Calculations on NbTiPb₂O₆ (space group #123) (at 15 gigapascals) with PBE yield a lattice constant a of 5.549 Å, a lattice constant c of 3.946 Å, a density of 8.899 g/cm³, a mean distance to the nearest neighbour of 2.120 Å, a shortest distance from Pb to its first shell of neighbours of 2.775 Å and a longest distance from Pb to its first shell of neighbours of 2.782 Å.

With PET-OMat-S (machine-learned potential), we obtain for Sn₂RbCsI₆ (space group #123) a lowest optical phonon at the zone centre (negative if imaginary) of -25.58 cm⁻¹.

With rVV10, we obtain for SiSeBr₂ (space group #12) (lattice fixed to that of SiTeBr₂) a theoretical band gap of 0.0 eV.

Calculations on NiCuSrAs₂ (space group #119) with PBEsol yield a lattice constant a of 4.127 Å, a lattice constant c of 10.31 Å, a density of 6.800 g/cm³, a mean distance to the nearest neighbour of 2.562 Å, a shortest distance from As to its first shell of neighbours of 2.398 Å and a longest distance from As to its first shell of neighbours of 2.398 Å.

Calculations on silver indium tungstate (AgInW₂O₈) (space group #13) with r²SCAN yield a shortest distance from W to its first shell of neighbours of 1.745 Å and a longest distance from W to its first shell of neighbours of 2.210 Å.

Calculations on stishovite (SiO2) (space group P42/mnm) with HSE06@PBE yield a theoretical band gap of 7.2 eV. Measurements on it find an optical gap of 8.75 eV (single crystal, 290 K, optical absorption threshold).

With PBE, we obtain for GeZnO2 (space group Cmmm) (remark: doubtful) a static dielectric constant of 35.

With PBE+D3(BJ), we obtain for 1T-TiTe2 (space group P-3m1) a lattice constant a of 3.695 Å, a lattice constant c of 6.374 Å, a density of 6.677 g/cm³ and a mean distance to the nearest neighbour of 2.748 Å. Measurements on it find a = 3.767, c = 6.492 Å (single crystal) and a density of 6.24 g/cm³.

Calculations on PbLi₄Se₂I₂ (space group #123) with PBE+D3 yield a bulk modulus of 26 GPa.

Calculations on ZnCdSrAs₂ (space group #156) ((0001) plane strained biaxially by +3%) with PBEsol yield an energy relative to the unstrained cell of 13.72 meV/atom and a mean in-plane stress, positive in tension of 2.932 GPa.

With WC, we obtain for Ni2GeSi (space group P4/mmm) a density of states within about 0.2 eV of the Fermi level of 0.566 states/eV per atom and a mean Fermi velocity of 4.882 10⁵ m/s.

With PBEsol, we obtain for β-diplatinum silicide ((0001) plane strained biaxially by +2.4%) a density of states within about 0.2 eV of the Fermi level of 0.193 states/eV per atom, an energy relative to the unstrained cell of 8.783 meV/atom and a mean in-plane stress, positive in tension of 4.234 GPa.